Computed values

GaS, sheet
functional: HSE06@PBE
VBM depth below vacuum: 6.77 eV

alpha-quartz BeF2 (P3121), (0001) surface, 5.2 Å film
functional: DFT (LDA)
VBM depth below vacuum: 9.90 eV

MoSeTe (P-3m1), sheet, 3 layers
functional: HSE06@PBE
remark: doubtful
VBM depth below vacuum: 4.35 eV

MgZnO2 (magnesium zinc oxide) (No. 166), (10-10) surface, d_slab = 5.3 Å
functional: PBE+D3
VBM depth below vacuum: 4.96 eV

SnPtTeSSe2, two-dimensional crystal
functional: HSE06@PBE
remark: doubtful
VBM depth below vacuum: 5.82 eV

θ-Al2O3 (C2/m), (001) surface, 22.0 Å film
functional: HSE06@PBE
VBM depth below vacuum: 7.91 eV

TaNO (C2/m), (100) surface, 12.4 Å film
functional: HSE06@PBE
VBM depth below vacuum: 7.69 eV

Sc2O3 (scandium oxide) (No. 167), (0001) surface, d_slab = 7.1 Å
functional: vdW-DF2
VBM depth below vacuum: 8.64 eV

romarchite (SnO), two-dimensional crystal, N = 4 layers
functional: PBE+D3(BJ)
VBM depth below vacuum: 4.20 eV
experiment: SnO (P4/nmm): ionisation energy = 4.65 eV (film, p-type, measured in air, photoelectron spectroscopy in air)

wurtzite ZnO, (10-10) surface, d_slab = 5.7 Å
functional: PW91
VBM depth below vacuum: 6.07 eV
experiment: ionisation energy = 7.82 eV ((10-10) face)

Au2O3 (gold oxide) (No. 43), (010) surface, d_slab = 9.6 Å
functional: DFT (PBEsol)
VBM depth below vacuum: 6.56 eV

scheelite-type HfGeO4, (001) surface, d_slab = 5.3 Å
functional: DFT (PBEsol)
VBM depth below vacuum: 7.24 eV

zincblende BP, (110) surface, d_slab = 6.4 Å
functional: DFT (PBEsol)
VBM depth below vacuum: 5.78 eV

MgCdSe2 (magnesium cadmium selenide) (No. 122), (110) surface, d_slab = 12.7 Å
functional: DFT (r2SCAN)
VBM depth below vacuum: 6.34 eV

AgAsO2 (C2), (001) surface, 6.3 Å film
functional: DFT (PBEsol)
VBM depth below vacuum: 5.16 eV

HfTiO4 (hafnium titanium oxide) (No. 12), (100) surface, d_slab = 5.1 Å
functional: DFT (PBE)
VBM depth below vacuum: 5.99 eV

3R-MoSSe (R3m), sheet, 1 layer
functional: r2SCAN+rVV10
remark: doubtful
VBM depth below vacuum: 6.21 eV

HfSnS4 (Imma), (110) surface, 7.7 Å film
functional: DFT (PBE)
VBM depth below vacuum: 6.16 eV

WS2 (tungsten sulfide), neutral S-on-W antisite defect in a sheet, supercell size: 36 atoms
functional: DFT (r2SCAN)
VBM depth below vacuum: 5.38 eV

GeSn2S3Se3 (No. 8), two-dimensional crystal, N = 2 layers
functional: PBE0@PBE
remark: doubtful
VBM depth below vacuum: 6.54 eV

high-temperature clinoenstatite (MgSiO3) (C2/c), (001) surface, 7.4 Å film
functional: HSE06@PBE
VBM depth below vacuum: 7.27 eV

CdSnS3 (cadmium tin sulfide) (No. 148), (11-20) surface, d_slab = 9.9 Å
functional: DFT (PBEsol)
VBM depth below vacuum: 6.34 eV

Lu2S3 (lutetium sulfide) (No. 167), (0001) surface, d_slab = 12.0 Å
functional: DFT (r2SCAN)
VBM depth below vacuum: 7.51 eV

ZnP2O6 (No. 15), (001) surface, d_slab = 4.7 Å
functional: DFT (PBE)
VBM depth below vacuum: 8.26 eV